Calculated properties

| Crystal | Symmetry | Case | Functional | Remark | Result | lab value |
|---|---|---|---|---|---|---|
| BiSbTe3 | - | 2D sheet | RPBE | - | electron affinity (EA) 4.14 eV | - |
| V3NaS2O14 | R32 | - | PBE+U | - | calculated k-mesh bandgap (can be wider than the actual bandgap, values under 0.1 eV given as 0) 1.93 eV | - |
| Na4RbK3Se4 | P-43m | - | DFT-PBE | doubtful | mh* (harmonic average over directions) 6.293 m_e | - |
| MgO | P42/mnm | +2% uniaxial strain along [001] | LAK | - | mh* (harmonic average over directions) 2.005 m_e; total energy per atom referenced to zero strain 2.741 meV per atom; σ (uniaxial, tension positive) 2.743 GPa | - |
| Ge3Si5 | Amm2 | (100) plane strained biaxially by -2% | DFT-r2SCAN | - | electron band mass 0.25 m_e | - |
| AgAuPt2 | P2/m | (001) plane strained biaxially by +1.5% | DFT-PBEsol | - | density of electronic states g(E) within roughly 0.2 eV on either side of the Fermi level 0.541 states/eV per atom; total energy per atom referenced to zero strain 7.380 meV per atom; avg. in-plane stress (+ = tension) 4.798 GPa | - |
| NbBiBa2O6 | P4/mmm | external pressure of 1.5 GPa | WC | - | calculated Eg 0.00 eV | NbBiBa2O6 (double perovskite, R-3): band gap = 2.8 eV (film, 300 K, UV-vis-NIR absorption) |
| GaAl3Sb4 | P-43m | (001) plane strained biaxially by +2% | DFT-PBEsol | - | density 4.467 g/cc; average distance from each atom to its closest neighbor 2.678 Å; d_min(Ga–first shell) 2.674 Å; longest Ga bond length in the first coordination shell 2.674 Å; εzz (z normal to the (001) plane) -1.992 % | - |
| AlGaInP3 | P3m1 | - | GFN1-xTB (tight binding) | - | elastic constant C44 28.71 GPa; isotropic Poisson ratio (VRH) 0.299; Vickers hardness (empirical model) 4.994 GPa; vL (polycrystal) 5.622 km s⁻¹; speed of sound (shear waves, polycrystal) 3.012 km s⁻¹; Debye characteristic temperature from elastic data 351.6 K | - |
| Nb4AsP3 | Cm | (001) plane strained biaxially by +3% | DFT (LDA) | doubtful | density of electronic states g(E) within roughly 0.2 eV on either side of the Fermi level 0.167 states/eV per atom | - |
| Pb3TeO6 | P2_1/m | - | DFT (LDA) | doubtful: it includes the strain energy of another functional's geometry | formation energy -1.12 eV atom⁻¹ | - |
| Mn2SeTe | R3m | - | TPSS | not the ground state | net magnetic moment μ 2.49 μB per atom | - |